crystal & space group & case & method & volume per atom [A^3/atom] & experiment \\
\hline
Ta$_{2}$O$_{5}$ & Cmmm, No. 65 & (100) plane strained biaxially by -0.5% & GGA-PBE & 13.9 & unstrained Ta2O5 (Pmmm): volume 12.73 Å³/atom (diffraction) \\
Ti3Sn & Pm-3m & - & GGA-PBEsol & 17.4 & - \\